Calculated properties

crystal, space group, system, experiment, functional, mean atomic volume [Å³ per atom]
ZrNiSi2, Pmn21, +1% biaxial strain in the (001) plane, -, MACE-MPA-0 (machine-learned potential), 14.4
PZT 50/50 (Pb2ZrTiO6), P4mm, -2% biaxial strain parallel to (100), -, PET-MAD-S 1.6+D3(BJ) (machine-learned potential), 13.2
InPb, Pm-3m, -, -, MACE-MPA-0 (machine-learned potential), 29.6
BiAlO3, R3m, -, -, r2SCAN, 11.2
zirconium germanate (ZrGeO4), I-4m2, -, ZrGeO4 (I41/a): volume = 10.41 Å³/atom (diffraction), MACE-MPA-0+D3(BJ) (machine-learned potential), 12.8
vysotskite (PdS), P42/m, -, volume = 17.07 Å³/atom (diffraction), PBEsol, 16.9
Nb4Ta3ZrN8, P3m1, -, -, r2SCAN, 10.8
TiZrCaSrO6, P4/n, -, -, PET-OMat-S (machine-learned potential), 12.8
2H-CuGaO2, P63/mmc, -1.5% biaxial strain in the (0001) plane, unstrained CuGaO2 (R-3m): volume = 11.32 Å³/atom (diffraction), WC, 10.8
ZrHfBa2O6, P4/mmm, -, -, PBEsol, 14.5
PtIrReV, Pmm2, -3% biaxial strain parallel to (001), -, PBE, 13.9
In4BPAs4, I4mm, -, -, GFN1-xTB (tight binding), 18.4
ScGaN2, P-4m2, +1.5% uniaxial strain along [100], -, revPBE, 13.7
body-centered cubic titanium, -, -, "volume = 17.68 Å³/atom (298 K, diffraction)", r2SCAN, 17.2
Sn6CuAg5, P-3m1, -1.5% biaxial strain parallel to (0001), -, vdW-DF-cx, 22.1
polar orthorhombic zirconium dioxide, -, -, volume = 11.28 Å³/atom (diffraction), PBEsol, 11.2